{"compound": "La₂AgAs₂O", "space_group": "No. 12", "system": "using the La₂AgP₂O cell parameters", "method": "HSE06", "calculated smallest valence-to-conduction band gap at the same k-point [eV]": 0.608}
{"compound": "Ge₃S₄Te₂", "space_group": "No. 156", "method": "r2SCAN+D3(BJ)", "cell volume per atom [Å3/atom]": 22.2}
{"compound": "tetragonal trinickel phosphide", "system": "under uniaxial strain of +2.4% in the [001] direction", "method": "MS2", "calculated band gap Eg [eV]": 0.00, "experiment": "unstrained Ni3P (I-4): band gap 0 eV (a metal, no gap)"}
{"compound": "RbYBiH", "space_group": "R3m", "method": "HSE06", "remark": "doubtful", "hole effective mass (harmonic mean over directions) [m_0]": 1.441}
{"compound": "Ni₇LiCu₄", "space_group": "No. 25", "method": "PBEsol", "magnetic moment per atom [μB per atom]": 0.21}
{"compound": "SrMg₂Cd₂", "space_group": "No. 139", "method": "MS-PBEl", "cell volume per atom [Å3/atom]": 28.0}
{"compound": "strontium aluminate", "space_group": "No. 40", "method": "HSE06", "cell volume per atom [Å3/atom]": 13.9, "experiment": "SrAl2O4 (P21): volume 13.71 Å³/atom (diffraction)"}
{"compound": "C₆H₁₀F₆N₂Si", "space_group": "No. 13", "system": "pressurized to 4 GPa", "method": "rVV10", "cell volume per atom [Å3/atom]": 8.2, "experiment": "C6H10F6N2Si (P2/c) at ambient pressure: volume 9.40 Å³/atom (100 K, diffraction)"}